claudetite (As2O3) (P21/c): calculated and measured properties

Formation energy
- calculated, rev-vdW-DF2: -1.271 eV/atom
- calculated, r2SCAN: -1.258 eV/atom
- calculated, optB88-vdW: -1.316 eV/atom
- calculated, LDA: -1.416 eV/atom
- calculated, BEEF-vdW, with its ensemble's spread: -1.201 eV/atom
- calculated, HSE06: -1.212 eV/atom
- calculated, PET-OMATPES (a learned potential that was trained on r2SCAN), at its own relaxed structure and not DFT's: -1.245 eV/atom
- calculated, PBEsol: -1.231 eV/atom
- calculated, MS2: -1.295 eV/atom
- calculated, revPBE+D3: -1.083 eV/atom
- calculated, PBE: -1.192 eV/atom
- calculated, PBE+D3(BJ): -1.186 eV/atom
- calculated, MACE-MPA-0+D3(BJ) (machine-learned potential): -1.358 eV/atom
- calculated, PBE0: -1.207 eV/atom
- lab: -1309.6 kJ/mol for As4O6, or -1.3573 eV/atom (formation enthalpy, monoclinic, 298 K)
- lab: -654.8 kJ/mol, or -1.357 eV/atom (formation enthalpy, claudetite (monoclinic))
- lab: -156.2 kcal/mol, or -1.355 eV/atom (formation enthalpy, claudetite, single crystal, 298 K)
- lab: -312.8 kcal/mol for As4O6, or -1.356 eV/atom (formation enthalpy, monoclinic, 298 K)

Highest zone-center phonon (calculated without LO-TO splitting)
- calculated, HSE06+D3: 893 cm⁻¹
- calculated, r2SCAN+rVV10: 854 cm⁻¹
- calculated, r2SCAN+D4: 856 cm⁻¹
- lab: 814 cm⁻¹ (Raman)

Cohesive energy
- calculated, diffusion Monte Carlo, on the r2SCAN+rVV10 structure: 4.09 eV/atom
- calculated, r2SCAN+rVV10: 4.23 eV/atom
- calculated, r2SCAN: 4.08 eV/atom
- calculated, RPA, on the r2SCAN+rVV10 structure: 3.96 eV/atom
- lab: 4.1007 eV per atom (claudetite, 0 K)